## rhombohedral B₄CScZr₂ in R-3m, No. 166
r2SCAN meta-GGA results
phonon-limited resistivity at 300 K along the best direction in r2SCAN: 14.63 μΩ cm

## Cr4Ti5GeO18 in P1
r²SCANh results
remark: the magnetic order is undecided
magnetic moment: 0.2 μB per atom

## orthorhombic LaScSe₃ in Pnma, No. 62
r2SCAN meta-GGA results
formation energy: -2.2 eV per atom

## trigonal NdO₆SbTi in P312, No. 149
r²SCANh results
remark: 4f levels left out
theoretical band gap: 4.4 eV

## monoclinic BrNO₃ in P2₁/m, No. 11
rev-vdW-DF2 results
volume: 18 Å³ per atom

## trigonal C₂HfSc₂ in P-3m1, No. 164
r²SCAN+D4 results
formation energy: -0.8 eV per atom

## (01-14) trigonal C₆Nb₅Sc surface in P-3m1, No. 164
r2SCAN meta-GGA results
work function: 3.6 eV

## monoclinic Cu₃GaIn₂Se₆ in C2, No. 5
r2SCAN meta-GGA results
lattice thermal conductivity in its best direction at 300 K by the Boltzmann equation in r2SCAN: 5.76 W/(m K)

## triclinic La₄Ni₂O₁₂SnTi in P-1, No. 2
a learned potential, harmonic, on a structure that the potential relaxed and DFT didn't results
lowest optical phonon at Γ (negative if imaginary) by a learned potential: -146 cm⁻¹
highest phonon at Γ without the LO shift by a learned potential: 732 cm⁻¹
lowest phonon among the waves that double the cell (negative if imaginary) by a learned potential: -146 cm⁻¹
most imaginary phonon (negative, or 0 if there is none) by a learned potential: -146 cm⁻¹
top of the phonon spectrum by a learned potential: 735 cm⁻¹

## rhombohedral As₂Cl₂Mg in R-3m, No. 166
HSE06+D3 results
formation energy: -1.2 eV per atom

## monoclinic ordered ZnI₂.₅Cl₀.₅ in P2₁/m, No. 11
r²SCANh results
theoretical least direct gap: 2.34 eV
theoretical band gap with spin-orbit coupling: 2.26 eV
density: 4.25 g/cm³
energy above competing phases: 14 meV/atom

## tetragonal F₅Hg₂Te in P4₁2₁2, No. 92
r2SCAN meta-GGA results
width of the clear window above the lowest plasmon: 2.89 eV
width of the hyperbolic range of photon energy: 1.86 eV
chroma C*: 68
lightness L*: 59
redness a*: 33
yellowness b*: 59

## monoclinic BMo in P2₁/m, No. 11, spin-orbit: if heavy
linear response in r²SCAN results
electron-phonon coupling λ: 0.87

## chalcopyrite ZnGeSb2 in I-42d, (103) surface
r²SCAN+rVV10 results
remark: may be polar
surface energy: 0.8 J/m²

## MgPtO3 in R3c
r2SCAN meta-GGA results
shear modulus: 95 GPa
Young's modulus: 247 GPa

## monoclinic Hg₂MoO₄ in P2₁/c, No. 14
HSE06 hybrid DFT results
volume: 20 Å³ per atom

## orthorhombic F₂GaO₆V₃ in Pmm2, No. 25
r²SCAN+U results
volume: 10 Å³ per atom

## orthorhombic BiClO₂Pb in Pnma, No. 62
r²SCAN+rVV10 results
volume: 19 Å³ per atom
observed: BiClO2Pb (Cmcm): volume = 19.49 Å³/atom (diffraction)

## tetragonal AuCaSbSr in P4/nmm, No. 129, temperature: 300, bands: hse06, carriers: holes, doping: 19
AMSET without the carriers' screening of phonons (r²SCAN's bands fitted to HSE06's, with spin-orbit coupling) results
mobility of holes at 300 K by AMSET: 313 cm²/(V s)
mobility of holes at 300 K by AMSET along the second-best axis: 334 cm²/(V s)
share of polar phonons in the pure crystal's scattering of holes at 300 K: 88 %
rate at which polar phonons scatter holes in the pure crystal at 300 K: 19.1 per ps
mobility with 10¹⁹ holes per cm³ at 300 K by AMSET: 241 cm²/(V s)
conductivity with 10¹⁹ holes per cm³ at 300 K by AMSET: 386 S/cm

## orthorhombic MgNiZn in Cmcm, No. 63
r2SCAN meta-GGA results
mean linear thermal expansion at 300 K in the full quasi-harmonic approximation by r2SCAN: 20.5 10⁻⁶/K
share of the positive part of the expansion at 300 K that modes with a negative Grüneisen parameter cancel, by r2SCAN: 0.00 %

## xenotime-type O₄PSc, temperature: 300
HSE06 hybrid DFT results
lattice thermal conductivity in its best direction at 300 K by the Boltzmann equation in HSE06: 19.76 W/(m K)
mean lattice thermal conductivity with one isotope of each element at 300 K by the Boltzmann equation in HSE06: 15.21 W/(m K)
share of the heat-carrying phonons' scattering that is by four-phonon collisions at 300 K by the Boltzmann equation in HSE06: 6.8 %
free path beyond which half of the heat is carried at 300 K by the Boltzmann equation in HSE06: 23.6 nm
lattice thermal conductivity along a at 300 K by the Boltzmann equation in HSE06: 12.88 W/(m K)
lattice thermal conductivity along b at 300 K by the Boltzmann equation in HSE06: 12.88 W/(m K)

## orthorhombic Sc₂Se₃ in Fddd, No. 70
r2SCAN meta-GGA results
shear modulus: 35 GPa
Young's modulus: 86 GPa

## Sc3Mg10N2 in R-3m, spin-orbit: if heavy
r2SCAN meta-GGA results
phonon-limited resistivity at 300 K along the best direction in r2SCAN, with any correction for spin-orbit coupling: 10.22 μΩ cm
ratio of the highest to the lowest resistivity by direction in r2SCAN, with any correction for spin-orbit coupling: 10.64
phonon-limited resistivity at 77 K by Ziman's formula in r2SCAN, with any correction for spin-orbit coupling: 1.41 μΩ cm
rise of the phonon-limited resistivity with temperature at 300 K in r2SCAN, with any correction for spin-orbit coupling: 0.406 % per K
Drude lifetime of the electrons at 300 K in r2SCAN, with any correction for spin-orbit coupling: 20.5 fs
plasma energy in r2SCAN, with any correction for spin-orbit coupling: 4.04 eV

## tetragonal AgCu₂Se₄Ta in P-42m, No. 111, temperature: 300
r2SCAN meta-GGA results
lattice thermal conductivity in its best direction at 300 K by the Boltzmann equation in r2SCAN: 4.25 W/(m K)
mean lattice thermal conductivity with one isotope of each element at 300 K by the Boltzmann equation in r2SCAN: 3.80 W/(m K)
share of the heat-carrying phonons' scattering that is by four-phonon collisions at 300 K by the Boltzmann equation in r2SCAN: 18.4 %
free path beyond which half of the heat is carried at 300 K by the Boltzmann equation in r2SCAN: 99.9 nm
lattice thermal conductivity along a at 300 K by the Boltzmann equation in r2SCAN: 4.25 W/(m K)
lattice thermal conductivity along b at 300 K by the Boltzmann equation in r2SCAN: 4.25 W/(m K)